Computed values

[PBE+D3(BJ)] CuAlTe2 (I-42d), (110) surface, 8.5 Å film: ionisation energy = 5.00 eV
[DFT-PBEsol] Ti3TaAl8 (#8): electronic density of states near the Fermi level (within about 0.4 eV) = 0.445 states/eV per atom
[HSE06@PBE] Cs2SnBr2I4 (#44), (110) face, 6.6 Å film: ionisation energy = 6.30 eV
[DFT-r2SCAN] Be2YNbSi2 (#164), (11-20) face, 7.5 Å film: electronic density of states near the Fermi level (within about 0.2 eV) = 0.483 states/eV per atom
[CHGNet 0.3.0+D3(BJ) (machine-learned potential)] 2H-PbI2 (P-3m1), sheet, 2 layers (remark: without LO-TO splitting): top zone-centre optical mode = 98 cm-1
[DFT-PBEsol] VCo2Sn (#225), (110) face, 8.4 Å film: net magnetization = 0.23 μ_B/atom
[r2SCAN+D3(BJ)-ATM] Li4Cl3F (#221): mean clamped-ion dielectric constant = 2.658, static refractive index n(0) averaged over directions = 1.630, birefringence (ne − no) = 0.000
[HSE06@PBE] Sb2Se2Te (R3m), sheet, 2 layers: theoretical band gap = 0.56 eV
[PET-OMAD-S (machine-learned potential)] MgZnAl8Hf2N12 (#8): average volume per atom = 11.4 Å³ per atom
[DFT-PBE] 3R-tungsten disulfide, free-standing 2D crystal, 1 layer: ionisation energy = 5.57 eV; vs experiment: WS2 (R3m): ionisation energy = 5.74 eV (film, 1 layer)
[DFT-PBE] Rb2HfI5Cl (#107): formation energy = -1.45 eV per atom
[DFT-PBE] GaAlPSb (#160), Zn on the Al site, 1 in 7: theoretical maximum gap around the Fermi energy = 0.331 eV, theoretical gap between the highest occupied and lowest unoccupied levels = 0.000 eV
[rev-vdW-DF2] 2H-tungsten diselenide (#194): theoretical maximum gap around the Fermi energy = 0.982 eV, theoretical gap between the highest occupied and lowest unoccupied levels = 0.982 eV; vs experiment: band gap = 1.2 eV (indirect)
[DFT-PBEsol] Ba2PtH6 (#64): average volume per atom = 13.8 Å³ per atom
[PBE+D3] In2Al3As2P3 (#8): electron effective mass m* = 0.34 m_e
[DFT-PBEsol] CdO (F-43m), (110) surface, 9.0 Å film: CBM depth below vacuum = 5.25 eV
[DFT (LDA)] merenskyite (palladium ditelluride), (10-10) face, 7.0 Å film (remark: doubtful: it includes the strain energy of another functional's geometry): surface energy = 0.67 J m-2
[DFT-r2SCAN] InAlO3 (#12), (100) face, 12.8 Å film (remark: doubtful: it includes the strain energy of another functional's geometry): surface energy = 0.59 J m-2
[PW91] CsFeS2 (#44): maximum spin magnetic moment on a single atom = 2.804 μ_B
[DFT-PBE] wurtzite aluminum phosphide (#186), (10-10) face, 10.1 Å film: theoretical min. direct gap = 1.956 eV; vs experiment: bulk AlP (F-43m): smallest direct gap = 3.62 eV
[rigid-ion Morse (force field)] ideal β-cristobalite germanium dioxide (#227): average volume per atom = 20.8 Å³ per atom; vs experiment: GeO2 (P42/mnm): volume = 9.26 Å³/atom (diffraction)
[DFT-PBEsol] Li3AlGa2O6 (#12): formation energy = -2.32 eV per atom
[DFT-r2SCAN] B2 IrAl (#221) (remark: doubtful): electronic density of states near the Fermi level (within about 0.4 eV) = 0.228 states/eV per atom
[revPBE] scheelite-type yttrium orthovanadate (#88), (001) face, 11.3 Å film (remark: doubtful: it includes the strain energy of another functional's geometry): surface energy = 0.51 J m-2
[revPBE] HfC (hafnium carbide) (#186), neutral H interstitial, 32-atom cell, C-rich (remark: doubtful: it includes the strain energy of another functional's geometry): energy of formation = 0.40 eV
[DFT-PBE] Cu3BrI2 (Imm2), (100) surface, 8.5 Å film: ionisation energy = 4.77 eV
[DFT-PBE] InGaO3 (R3c), (11-20) surface, 7.9 Å film (remark: doubtful: it includes the strain energy of another functional's geometry): surface energy = 1.00 J m-2
[HSE06@PBE] rhombohedral perovskite BiAlO3, (11-20) face, 10.7 Å film: CBM depth below vacuum = 3.46 eV
[TPSS] HP3-silicon disulfide, (110) face, 13.4 Å film (remark: doubtful: it includes the strain energy of another functional's geometry): surface energy = 0.54 J m-2
[DFT-PBE] MgSn2O3 (#11), (010) face, 8.0 Å film: average distance from each atom to its closest neighbor = 2.069 Å, slab thickness between the outermost nuclei = 6.110 Å, shortest interatomic distance = 1.941 Å
[r2SCAN+D3(BJ)] GaAlO3 (R-3), Zn substituting for Al, 12.5% Zn: total spin moment per cell = 1 μ_B, maximum spin magnetic moment on a single atom = 0.143 μ_B
[rVV10] MgPbO2 (#99): harmonic mean of the directional hole effective masses = 1.193 m_e